HSE12 predicts that cubic intermetallic ScMoV4 (space group F-43m) has a mean atomic volume of 14.8 Å3/atom. LDA gives tetragonal intermetallic Mg2ScSn (space group P4/mmm) a mean atomic volume of 20.4 Å3/atom. TPSS predicts that tetragonal platinum (Pt) (space group I4/mmm) has a mean atomic volume of 15.5 Å3/atom. Measurements on Pt (Fm-3m) find a volume of 15.08 Å³/atom (diffraction). MACE-MPA-0 (machine-learned potential) predicts that SrCd2O3 (space group P-3m1) has a mean atomic volume of 14.8 Å3/atom.